Computed values

When MgW2CoP4 (space group R-3m, No. 166) is calculated with r2SCAN+rVV10, the net magnetic moment μ is 0.00 μB per atom. When Cu3AlO6 (space group Pmma, No. 51) is calculated with r²SCAN, the maximum atomic magnetic moment μ_max is 0.54 Bohr magnetons, the J_s is 0.14 T, the modulus of the electron spin polarization P(E_F) is 60 % and the E(lowest non-FM order) − E(FM) is 7 meV per magnetic atom. We ran r²SCAN on Mn2CoNi2Si (space group C2/m, No. 12) and found that its maximum atomic magnetic moment μ_max is 3.85 Bohr magnetons, its J_s is 0.00 T, its modulus of the electron spin polarization P(E_F) is 0.00 % and its E(lowest non-FM order) − E(FM) is -11 meV per magnetic atom. When GeBr2 (germanium dibromide) (space group Fd-3m, No. 227) is calculated with r²SCAN, the enthalpy of formation is -0.55 eV per atom. We ran r²SCAN on Au3BeAl5 (space group Imm2, No. 44) and found that its enthalpy of formation is -0.37 eV per atom. When Rb2Ba2OTe2 (space group I4/mmm, No. 139) is calculated with HSE06, the theoretical band-gap energy is 3.37 eV. When Sn3Se5 (space group P21/m, No. 11) is calculated with r2SCAN+rVV10, the density is 5.84 g/cm^3, the energy above the lowest-energy combination of other phases is 14 meV atom⁻¹, the cohesive energy is 3.43 eV per atom and the DOS at E_F is 0.04 per eV per atom. When Tl2SnS2 (space group P-3m1) is calculated with r2SCAN+rVV10, the density is 7.14 g/cm^3, the cohesive energy is 3.29 eV per atom and the DOS at E_F is 0.045 per eV per atom. When SnCF8 (space group P-421m) is calculated with r2SCAN+rVV10, the volume is 12.7 Å³/atom. We ran r²SCAN on Ba3LaWAs5 (space group P-1) and found that its theoretical smallest direct band-gap energy E_g,dir is 0.77 eV. We ran r2SCAN+U on CoSbO4 (space group P2/c, No. 13) and found that its volume is 10.0 Å³/atom. We ran r²SCAN on W3OsC2 (space group P-6m2, No. 187) and found that its net magnetic moment μ is 0.00 μB per atom. We ran r²SCAN on Rb2TlBi2F10 (space group Pmmm, No. 47) and found that its elastic shear modulus is 25 GPa and its elastic modulus (E) is 66 GPa. We ran r²SCAN on ZrNb2O7 (space group C2/c, No. 15) and found that its volume is 12.4 Å³/atom. We ran a photovoltaic cell's simulation (drift-diffusion, with HSE06's gap and AMSET on r2SCAN's bands) on CdSiAsP (space group I212121, No. 24) (light: 638, lifetime: 1, gap: HSE06, bands: semilocal) and found that its monochromatic cell efficiency η at 638 nm is 20.9 %, its open-circuit photovoltage under laser excitation at 638 nm is 1.29 V, its short-circuit current per unit incident power under 638 nm laser illumination is 242 mA/W and its fill factor under 638 nm laser illumination is 67 %. We ran r²SCAN on WRu (space group Pnma, No. 62) (treated as non-magnetic) and found that its enthalpy of formation is 0.10 eV per atom. We ran r²SCAN on Y2Rh5AlB2 (space group P4/mbm) and found that its enthalpy of formation is -0.92 eV per atom. We ran the learned potential PET-MAD, at its own relaxed structure and not DFT's on ZrF4 (zirconium tetrafluoride) (space group C2/m, No. 12) and found that its volume after relaxation with a machine learning potential is 12.24 Å³/atom, its ML-potential energy of formation for structures optimised with the same potential is -4.013 eV per atom and its energy relative to competing phases from a machine-learning potential at its own optimized geometries is 41 meV atom⁻¹. In experiments on ZrF4 (P42/m), the volume is 12.04 Å³/atom (293 K, diffraction). In experiments on ZrF4 (monoclinic, C2/c), the formation enthalpy is -1911.3 kJ/mol (298 K). When LiZn2ScS4 (space group P-3m1, No. 164) is calculated with derived from r2SCAN and from the RPA on formation and cohesion (on r2SCAN's orbitals), the heat released on formation per unit volume in the random phase approximation is 12.47 kJ/cm³. We ran r²SCAN on SiTeI2 (space group Pna21, No. 33) and found that its volume is 43.0 Å³/atom. When Y2Cr2O7 (space group I41/a, No. 88) (bands: r2scan, kelvin: 600) is calculated with r2SCAN+DMFT on the frontier bands at 600 K, paramagnetic, the paramagnetic band gap from DMFT on the frontier bands is 1.2 eV and the persistent local magnetic moment (frontier-band DMFT) is 2 Bohr magnetons. We ran r²SCAN on Al2ZrN3 (space group R3m, No. 160) and found that its density is 4.67 g/cm^3, its energy above the lowest-energy combination of other phases is 69 meV atom⁻¹, its cohesive energy is 6.21 eV per atom and its DOS at E_F is 0.04 per eV per atom. We ran HSEsol on AgHg2Si2F13 (space group P-1) and found that its volume is 15.2 Å³/atom. We ran r²SCAN on MgPd3Au (space group C2/c, No. 15) and found that its bulk elastic modulus is 147 GPa. We ran HSE06 on Ni2CrO5 (space group I41/amd, No. 141) and found that its net magnetic moment μ is 0.00 μB per atom. When LaAgMgSe3 (space group C2/m, No. 12) is calculated with r²SCAN, the enthalpy of formation is -1.49 eV per atom. We ran r²SCAN on AuInHfF6 (space group P-1, No. 2) and found that its enthalpy of formation is -3.07 eV per atom. When Cu4MgO3 (space group Ima2, No. 46) is calculated with r²SCAN, the density is 6.17 g/cm^3 and the cohesive energy is 4.24 eV per atom. When Zn2V2O7 (zinc pyrovanadate) (space group P-1, No. 2) is calculated with HSE06, the theoretical band-gap energy is 3.67 eV. When Cu2Co3O5 (space group R3m, No. 160) is calculated with r2SCAN+U, the net magnetic moment μ is 0.00 μB per atom. When Ni3IrO5 (space group Cmcm, No. 63) is calculated with r2SCAN+U, the density is 7.91 g/cm^3, the energy above the lowest-energy combination of other phases is 313 meV atom⁻¹ and the DOS at E_F is 0.28 per eV per atom. When Ag12Au4Te7Se (space group R3, No. 146) is calculated with r²SCAN, the density is 8.98 g/cm^3, the energy above the lowest-energy combination of other phases is 2 meV atom⁻¹ and the cohesive energy is 2.87 eV per atom.